Computed values

ThMoSi2 (space group Pnma)
functional: r²SCAN+rVV10
volumetric mass density: 8.41 g cm⁻³
energy above the convex hull of competing phases: -24 meV atom⁻¹
atomisation energy per atom: 6.11 eV atom⁻¹
D(EF): 0.40 per eV per atom

CsAg3Se2 (space group C2/m)
functional: HSE06 hybrid DFT
calculated energy band gap: 1.0 eV

ordered Cd0.2Zn0.8Te0.8S0.2 (space group Imm2)
functional: r²SCAN+rVV10
cell volume per atom: 27 A^3/atom

La4IrTe3 (space group Cmmm)
functional: r²SCAN+rVV10
cell volume per atom: 32 A^3/atom

Zr3NbO (space group Pm-3m)
functional: r²SCAN+rVV10
heat of formation: -1.1 eV atom⁻¹

ZrF4 (space group P21/c)
functional: HSE06 hybrid DFT
calculated Eg^dir: 7.88 eV
calculated band gap with SOC: 7.83 eV

NiNb3S6 (space group P6322), (0001) surface
functional: RPBE
non-dissociative CO2 adsorption energy with the RPBE functional: -0.13 eV

HeNi48N16 (space group P312), non-spin-polarized
functional: r2SCAN meta-GGA
cell volume per atom: 10 A^3/atom

Rb2LiSbCl6 (space group Fm-3m)
functional: HSE06 hybrid DFT
calculated energy band gap: 3.7 eV

BaMg11Ag (space group C2/m), (001) surface
functional: RPBE
remark: on the Mg side of (001), next to Mg, at a higher saddle than the lowest, with the bond at 1.19 Å
transition-state energy ETS for dissociative adsorption of N2 with the RPBE functional: 0.52 eV

GdMnAl4 (space group Cmcm), elements: metals
functional: r2SCAN meta-GGA
ΔE for the lowest-energy site swap of two unlike atoms: 0.67 eV

MgBeSi2P4 (space group I-4), Co on Si's site
functional: the study of a defect (r²SCAN, along one configuration coordinate)
full width at half maximum of the defect emission at 300 K: 0.24 eV
defect electron-phonon coupling strength (Huang-Rhys S): 4.4

Mn16O31F (space group Fmm2)
functional: r²SCAN+U
remark: metallic, and in good metals electrons carry most of the heat
Debye average elastic wave velocity (vm): 5.19 km/s
maximum sound velocity over all directions: 10.09 km/s
minimum sound velocity over all directions: 2.51 km/s
acoustic impedance Z (polycrystal): 44.8 MRayl
minimum lattice thermal conductivity at 300 K (Cahill model): 1.59 W m⁻¹ K⁻¹

C15 ZrCo2 (space group Fd-3m)
functional: r2SCAN meta-GGA
B0: 165 GPa
experiment: bulk modulus = 153 GPa

SnGe3O8 (space group Immm), Sb on Sn's site
functional: a hydrogen-like model (on r²SCAN's band mass)
remark: a hydrogen-like estimate
donor CTL below the CB minimum: 0.02 eV
min(ET − EV, EC − ET) for the deepest defect level: 0.02 eV

titanium(III) nitride (space group P63/mmc), non-spin-polarized
functional: r2SCAN meta-GGA
heat of formation: -1.9 eV atom⁻¹
experiment: TiN (Fm-3m): formation enthalpy = -1.752 eV/atom (298 K)